{"formula": "monoclinic Sn2TaSe4Te2", "sg": "C2/m, no. 12", "case": "-1% isotropic strain within the (001) plane", "xc": "rVV10", "longest Se bond length in the first coordination shell [Å]": 2.858, "out-of-plane strain ε_⊥ for the (001) orientation [%]": 1.083}
{"formula": "rhombohedral Al3B2As5", "sg": "R3m, no. 160", "case": "+2.4% isotropic strain within the (10-10) plane", "xc": "GGA-PBEsol", "lowest optical phonon frequency at Γ (imaginary shown as negative) [cm^-1]": 51.84}
{"formula": "monoclinic LaSeO3Cl", "sg": "P2_1/m, no. 11", "xc": "MACE-MPA-0+D3(BJ) (machine-learned potential)", "atomic volume [Å^3/atom]": 23}
{"formula": "LiSnBr3", "sg": "P21/m", "case": "+2.25% shear strain between [100] and [010]", "xc": "r²SCAN", "E(ε) − E(0) [meV/atom]": 0.042, "shear component of the stress tensor [GPa]": 0.024}
{"formula": "cubic WMo2Mn", "sg": "F-43m, no. 216", "xc": "HSE06", "atomic volume [Å^3/atom]": 14}
{"formula": "Sc2GaAl", "sg": "Fm-3m", "xc": "r²SCAN", "remark": "doubtful", "average electron speed at the Fermi level [10⁵ m/s]": 3.673}
{"formula": "tetragonal lanthanum oxybromide", "sg": "P4/nmm, no. 129", "case": "at 1 GPa", "xc": "optB88-vdW", "remark": "without LO-TO splitting", "maximum zone-center phonon frequency (no LO-TO splitting) [cm^-1]": 439}
{"formula": "rhombohedral MgHg3ZnTe5", "sg": "R3m, no. 160", "xc": "LDA", "calculated E_gap [eV]": 0.0}
{"formula": "triclinic Bi2AsPSe8", "sg": "P1, no. 1", "xc": "rVV10", "direction-averaged hole mass m_h (harmonic mean) [mₑ]": 0.498, "Hill shear modulus [GPa]": 7.38, "VRH-averaged elastic modulus E [GPa]": 20.33, "Poisson's ratio (Voigt–Reuss–Hill average)": 0.377, "longitudinal sound velocity v_l (polycrystalline) [km s⁻¹]": 2.589}
{"formula": "solid hydrogen peroxide (HO)", "sg": "P41212", "case": "+2.4% biaxial strain in the (110) plane", "xc": "r2SCAN+D3(BJ)", "remark": "without LO-TO splitting", "maximum zone-center phonon frequency (no LO-TO splitting) [cm^-1]": 3377}
{"formula": "tetragonal WMo2Al", "sg": "P4_2/mmc, no. 131", "xc": "PET-OMAD-S (machine-learned potential)", "ΔE_f [eV per atom]": -0.2}
{"formula": "triclinic scandium dioxide", "sg": "P-1, no. 2", "xc": "GGA-PBEsol", "lowest optical phonon frequency at Γ (imaginary shown as negative) [cm^-1]": 91.86}
{"formula": "tetragonal gallium phosphide", "sg": "P4_2/mnm, no. 136", "xc": "GGA-PBEsol", "remark": "without LO-TO splitting", "maximum zone-center phonon frequency (no LO-TO splitting) [cm^-1]": 394, "experimental value": "GaP (F-43m): highest zone-centre phonon = 364.8 cm⁻¹ (far-infrared ellipsometry)"}
{"formula": "monoclinic AlGa3P2Sb2", "sg": "C2, no. 5", "case": "biaxially strained by -3% in the (100) plane, cell otherwise fixed", "xc": "CAM-B3LYP", "calculated min. direct gap [eV]": 4.496}
{"formula": "tetragonal GdTeSe2O", "sg": "P4/nmm, no. 129", "case": "+2.4% shear, axes [100] and [001]", "xc": "GGA-PBEsol", "net magnetic moment μ [μB per atom]": 1.4}
{"formula": "rhombohedral ZnLaAg2", "sg": "R-3m, no. 166", "xc": "r²SCAN", "Θ_D (elastic) [K]": 202.9}
{"formula": "trigonal SnSi5C6", "sg": "P3m1, no. 156", "xc": "GGA-PBEsol", "Hill shear modulus [GPa]": 156.4, "VRH-averaged elastic modulus E [GPa]": 372.6, "elastic stiffness constant C11 [GPa]": 429.6, "elastic stiffness constant C12 [GPa]": 105.2, "elastic stiffness constant C13 [GPa]": 60.27}
{"formula": "monoclinic Cd3PI3", "sg": "Pm, no. 6", "xc": "LDA", "atomic volume [Å^3/atom]": 33}
{"formula": "monoclinic Cs2Zn2SnTe4", "sg": "C2/m, no. 12", "xc": "LDA", "remark": "doubtful", "CBM effective mass [mₑ]": 0.35}
{"formula": "monoclinic Rb2TeSOF4", "sg": "Cm, no. 8", "xc": "r2SCAN+D4", "calculated E_gap [eV]": 2.6}
{"formula": "orthorhombic ordered Cs0.5Rb0.5O", "sg": "Imm2, no. 44", "xc": "HSE06", "atomic volume [Å^3/atom]": 25}
{"formula": "ZrHf3C4", "sg": "Pmmm", "case": "on the lattice of ZrNb3C4", "xc": "HSEsol", "electronic density of states near the Fermi level (within about 0.2 eV) [states/eV per atom]": 0.087}
{"formula": "trigonal SrHfV2O8", "sg": "P-3m1, no. 164", "xc": "r2SCAN+D3(BJ)", "remark": "doubtful", "direction-averaged hole mass m_h (harmonic mean) [mₑ]": 2.110}
{"formula": "rhombohedral InGa6P5As2", "sg": "R3m, no. 160", "case": "uniaxially strained by -0.75% along [11-20]", "xc": "HSE06", "remark": "without LO-TO splitting", "maximum zone-center phonon frequency (no LO-TO splitting) [cm^-1]": 387}
{"formula": "scheelite-type scandium vanadate", "xc": "r2SCAN+D3(BJ)-ATM", "average high-frequency dielectric constant": 5.529, "isotropically averaged refractive index n(λ → ∞)": 2.351, "linear birefringence (e-ray index minus o-ray index)": -0.165}
{"formula": "orthorhombic Ca3YLu2Ni6", "sg": "Cmmm, no. 65", "xc": "GGA-PBEsol", "atomic volume [Å^3/atom]": 18}
{"formula": "GaAl3As3Bi", "sg": "R3m", "xc": "GGA-PBEsol", "remark": "without LO-TO splitting", "maximum zone-center phonon frequency (no LO-TO splitting) [cm^-1]": 356}
{"formula": "In6PSb5", "sg": "C222", "xc": "optPBE-vdW", "remark": "without LO-TO splitting", "maximum zone-center phonon frequency (no LO-TO splitting) [cm^-1]": 265}
{"formula": "TiTe", "sg": "I41md", "xc": "SOGGA11", "calculated E_gap [eV]": 0.0}
{"formula": "tetragonal BiTeO", "sg": "I4/mmm, no. 139", "xc": "GGA-PBEsol", "atomic volume [Å^3/atom]": 23}
{"formula": "Ta2TiCo9", "sg": "P-3m1", "case": "+1.5% biaxial strain in the (0001) plane", "xc": "PET-MAD-S 1.6 (machine-learned potential)", "E(ε) − E(0) [meV/atom]": 7.998, "half-trace of the in-plane stress tensor (compression negative) [GPa]": 7.233}
{"formula": "VReS3Te", "sg": "P3m1", "case": "on the lattice of MoReS3Te", "xc": "PBEsol+SOC", "net magnetic moment μ [μB per atom]": 0.1}